{"compound": "IrAl₂", "space_group": "#123", "method": "MACE-MPA-0 (machine-learned potential)", "bulk modulus K [GPa]": 162}
{"compound": "SnGeTe₂", "space_group": "#227", "method": "PBE", "formation enthalpy [eV/atom]": -0.2}
{"compound": "GaAl₂P₃", "space_group": "#119", "system": "biaxial ε_∥ = +1%, (100) plane", "method": "PBEsol", "lowest optical phonon frequency at Γ (imaginary shown as negative) [cm⁻¹]": 106.0, "orientationally averaged electronic relative permittivity ε_r,∞": 9.098, "long-wavelength index of refraction (isotropic average)": 3.016}
{"compound": "MgO", "space_group": "Fm-3m", "method": "LDA", "mean atomic volume [Å³/atom]": 9, "experiment": "volume = 9.34 Å³/atom (300 K, diffraction)"}
{"compound": "Bi2STe2", "system": "sheet", "method": "PBE+D3", "calculated band-gap energy [eV]": 1.1}
{"compound": "BaNiSTe", "space_group": "#25", "method": "LDA", "remark": "doubtful: the average over energy may be far from the value at the Fermi level itself, and can even change the other way", "density of states N(E) averaged over approximately E_F ± 0.2 eV [states/eV per atom]": 0.600}
{"compound": "ZnCdP2S6", "system": "sheet, -1% biaxial strain in its plane", "method": "PBE", "mean nearest-neighbour (NN) spacing [angstrom]": 2.168, "thickness excluding van der Waals radii [angstrom]": 3.341, "min. S–1NN distance [angstrom]": 2.047, "distance from sulfur to the furthest atom in its first coordination sphere [angstrom]": 2.047}
{"compound": "Li₇TaO₆", "space_group": "#146", "method": "MACE-MPA-0 (machine-learned potential)", "formation enthalpy [eV/atom]": -2.3}
{"compound": "ScAlN₂", "space_group": "#12", "system": "biaxial ε_∥ = +1.6%, (010) plane", "method": "PBE", "distance from nitrogen to the furthest atom in its first coordination sphere [angstrom]": 2.317, "lattice strain Δd/d_0 of the (010) planes [%]": -0.594}
{"compound": "Cs₄LiAgV₂O₈", "space_group": "#8", "system": "+1.5% [100] uniaxial strain", "method": "PBEsol", "calculated minimum direct band gap [eV]": 3.097}
{"compound": "GeScSbTe₄", "space_group": "#160", "method": "rev-vdW-DF2", "mean atomic volume [Å³/atom]": 31}
{"compound": "Pb2Ag2CTe", "space_group": "P-6m2", "method": "PET-OMat-S (machine-learned potential)", "remark": "without LO-TO splitting", "highest phonon wavenumber at q = 0 (without LO–TO splitting) [cm⁻¹]": 212}
{"compound": "Pb₂ZrSnO₆", "space_group": "#25", "system": "+1.5% [100] uniaxial strain", "method": "r²SCAN", "distance from zirconium to the furthest atom in its first coordination sphere [angstrom]": 2.150, "mean strain normal to the load axis [%]": -0.379}
{"compound": "AuSbAsCl", "space_group": "#160", "method": "PBEsol", "volumetric mass density [g/cm³]": 7.574, "mean nearest-neighbour (NN) spacing [angstrom]": 2.729, "cell length a [angstrom]": 3.803, "unit cell dimension c [angstrom]": 22.53, "average nearest-neighbor distance at the 13-coordinate Cl site [angstrom]": 3.489}
{"compound": "double perovskite Ba₂ZnMoO₆", "system": "biaxial ε_∥ = -1.5%, (001) plane", "method": "PBEsol", "electron band mass [m0]": 1.42}
{"compound": "fcc Fe", "space_group": "Fm-3m", "method": "EAM (force field)", "remark": "not the ground state", "Voigt–Reuss–Hill shear modulus [GPa]": 28.67, "E_VRH [GPa]": 78.59, "elastic stiffness c11 [GPa]": 105.6, "elastic stiffness c12 [GPa]": 98.76, "elastic stiffness c44 [GPa]": 80.00, "experiment": "Young's modulus = 120 GPa (austenite (fcc), 1185 K, dynamic technique), C11 = 154 GPa (γ (fcc), single crystal, 1428 K, adiabatic, approximate), C12 = 122 GPa (fcc, 1428 K), C44 = 77 GPa (γ (fcc), single crystal, 1428 K, adiabatic, approximate); Fe (Im-3m): shear modulus = 83 GPa (298 K)"}
{"compound": "cubic perovskite lead titanate", "method": "PBE", "formation enthalpy [eV/atom]": -2.3, "experiment": "PbTiO3 (tetragonal, P4mm): formation enthalpy = -1145.2 kJ/mol (298 K)"}
{"compound": "NiAg", "space_group": "#166", "method": "r²SCAN", "remark": "doubtful", "net spin moment [μB per atom]": 0.3}
{"compound": "PdInSn", "space_group": "#38", "method": "PBEsol", "mean atomic volume [Å³/atom]": 21}
{"compound": "NbTi₃Si₄", "space_group": "#47", "system": "biaxial ε_∥ = +0.75%, (100) plane", "method": "LDA", "calculated band-gap energy [eV]": 0.0}
{"compound": "TaWMoP₃", "space_group": "#156", "method": "PET-OMAD-S (machine-learned potential)", "bulk modulus K [GPa]": 218}
{"compound": "BaHg2P2", "space_group": "P-3m1", "method": "PET-OMat-S (machine-learned potential)", "remark": "without LO-TO splitting", "highest phonon wavenumber at q = 0 (without LO–TO splitting) [cm⁻¹]": 195}
{"compound": "trigonal tellurium", "space_group": "#152", "system": "(0001) in-plane biaxial strain of +3%, no out-of-plane cell relaxation", "method": "PBEsol+D3", "remark": "without LO-TO splitting", "highest phonon wavenumber at q = 0 (without LO–TO splitting) [cm⁻¹]": 125, "experiment": "unstrained Te (P3221): highest zone-centre phonon = 142 cm⁻¹ (Raman)"}
{"compound": "Mg₅S₄Te", "space_group": "#160", "method": "PBEsol", "calculated minimum direct band gap [eV]": 1.078}